Computed values

FeSi-type ruthenium monosilicide
functional: revPBE0
calculated largest spacing between adjacent energy levels near the Fermi level: 1.583 eV
calculated energy gap between occupied and unoccupied states: 1.583 eV
experimental value: band gap 0.31 eV (activated resistivity)

TiSi2C3 in P3m1, Zr substituting for Ti, 1 in 9
functional: DFT (r2SCAN)
lattice parameter a: 3.154 Å
c-axis length: 7.902 Å
avg. dopant–NN distance (4 neighbors): 2.126 Å
volume change per atom: 0.989 %

Cl4 Hf1 I2 Tl2 in #12
functional: PET-OMat-S (machine-learned potential)
ΔHf: -1.48 eV per atom

Mo1 Nb6 in #12, (100) surface, 10.2 Å thick layer
functional: SOGGA
remark: doubtful: it includes the strain energy of another functional's geometry
surface energy: 2.76 J m-2

Bi8 Ca4 Ni3 in #115, point defect V_{Bi} (q = 0) (site 1 of 4), calculated in a cell of 30 atoms
functional: HISS
remark: doubtful: the cells may differ in a second way, such as a distortion that only some of them made, so their differences needn't come from the stated change
density of states N(E) averaged over approximately EF ± 0.4 eV: 0.410 states/eV per atom

C15 TiCr2, point defect Y_{Ti}, 1 out of 8
functional: r2SCAN+rVV10
substitutional energy: 2.48 eV

Pd8AuIn2 in Immm, (010) surface, 10.6 Å film
functional: DFT (r2SCAN)
mean NN distance: 2.677 Å
film thickness t from the outermost nuclear positions: 9.626 Å
minimum atomic pair distance r_min: 2.587 Å

Ge1 La3 N1 in #127, (100) surface, 7.0 Å thick layer
functional: r2SCAN-L
density of states N(E) averaged over approximately EF ± 0.2 eV: 1.326 states/eV per atom